Simulation summary

PET-OMAD-S+D3(BJ) (machine-learned potential) run on SnGeSe4 in C2/m, monoclinic, biaxially strained by -1.5% in the (100) plane finished: V/N = 22 Å3/atom
PET-MAD-S 1.6 (machine-learned potential) run on Al3GaSb2As2 in Pmm2, orthorhombic finished: V/N = 26 Å3/atom
r²SCAN+D3(BJ) run on Zr2HfSe3Te3 in P3m1, trigonal, under 1.5 GPa pressure finished: V/N = 27 Å3/atom
mBEEF run on Ni3Ru3MoTi in P4mm, tetragonal finished: V/N = 13 Å3/atom
DFT (LDA) run on SnGa2Ni2 in P-3m1, trigonal finished: V/N = 15 Å3/atom
MEAM (force field) run on Ir, under uniaxial strain of +0.8% in the [110] direction finished: V/N = 14 Å3/atom; vs experiment: unstrained Ir (Fm-3m): volume 14.15 Å³/atom (diffraction)
MEAM (force field) run on WNi4 in I4/m, +1.2% uniaxial strain along [110] finished: V/N = 12 Å3/atom; vs experiment: unstrained WNi4 (I4/m): volume 11.67 Å³/atom (diffraction)
DFT (PBEsol) run on Ag4Mg2Ba in I4/mmm, tetragonal finished: V/N = 22 Å3/atom
PET-MAD-S 1.6+D3(BJ) (machine-learned potential) run on AlLaS2 in P2_1/m, monoclinic finished: V/N = 21 Å3/atom
hybrid DFT (HSE06) run on AlSb in F-43m, +2% uniaxial strain along [110] finished: V/N = 30 Å3/atom; vs experiment: unstrained AlSb (F-43m): volume 28.86 Å³/atom (diffraction)
PET-OMAD-S (machine-learned potential) run on Sn3TiC4 in P3m1, trigonal finished: V/N = 15 Å3/atom
MACE-MPA-0 (machine-learned potential) run on Sn2Ir2Mg in P-3m1, trigonal finished: V/N = 19 Å3/atom
PET-OMat-S (machine-learned potential) run on Si7Sn in I-42m, tetragonal finished: V/N = 22 Å3/atom
DFT (PBEsol) run on Cu3SbS4 in P-43m, cubic finished: V/N = 19 Å3/atom; vs experiment: Cu3SbS4 (I-42m): volume 19.55 Å³/atom (diffraction)
DFT (PBEsol) run on PtMo3Nb4 in Pmmm, orthorhombic finished: V/N = 16 Å3/atom
DFT (PBEsol) run on Al3BSb3As in Amm2 finished: V/N = 25 Å3/atom